Simulation summary

Within PBEsol, Mn (P63/mmc) (optimized at 10 GPa from an initial P63/mmc cell) is found to have a unit-cell parameter a of 2.429 Å, a c-axis length of 11.77 Å, a ρ_calc of 9.101 g cm⁻³, a mean nearest-neighbor separation of 2.409 Å and a closest interatomic contact involving manganese of 2.408 Å. Measurements on Mn (α, complex cubic, I-43m) at ambient pressure find a density of 7.4 g/cm³.
Rb2TiBr4I2 (C2/m) was studied in PBEsol, where its formation energy per atom equals -1.5 eV per atom.
MoMnPt4Al2 (P4mm) was studied in PBEsol, where its net spin moment equals 0.0 μB per atom.
HfTi2Cr2N5 (R3m) was studied in HSE06, where its net spin moment equals 0.5 μB per atom.
ReNiSn (P-43m) (P = 5 GPa) was studied in r²SCAN (remark: doubtful), where its density of states within about 0.4 eV of the Fermi energy equals 0.802 states/eV per atom, its electron spin polarization in an energy window around E_F equals 12.43 % and its largest on-site spin moment equals 0.797 μ_B.
Within r²SCAN, InAl5N6 (P3m1) (biaxially strained by -2% in the (0001) plane) is found to have a m_h* (harmonic average over directions) of 0.794 m₀, an elastic strain energy of 12.83 meV atom⁻¹ and an average of the two in-plane principal stresses (tension taken as positive) of -9.247 GPa.
MgSc2Fe (P4/mmm) (biaxially strained by +2% in the (001) plane) was studied in HSE06, where its average of the two in-plane principal stresses (tension taken as positive) equals 3.028 GPa.
Within HSE06+D3(BJ), Ti2Ta2Se7Te (Pm) (biaxially strained by -3% in the (001) plane) is found to have a density of states within about 0.4 eV of the Fermi energy of 0.308 states/eV per atom.
Within r2SCAN+rVV10, TiMnIrNi (P42/mmc) is found to have a formation energy per atom of -0.6 eV per atom.
Within r²SCAN, Yb2AgAuIn4 (Amm2) (under uniaxial strain of +1.5% in the [010] direction) is found to have an elastic strain energy of 1.130 meV atom⁻¹ and an axial stress under uniaxial loading (tensile positive) of 1.137 GPa.
Hg4Se3S (P-1) was studied in HSE06+D3(BJ), where its computed VBM–CBM gap equals 1.9 eV.
Mn4N (Pm-3m) was studied in r²SCAN, where its net spin moment equals 2.8 μB per atom. As measured, Mn4N (Pm-3m) has a saturation moment per atom of 0.228 μB (powder, 77 K, Faraday balance).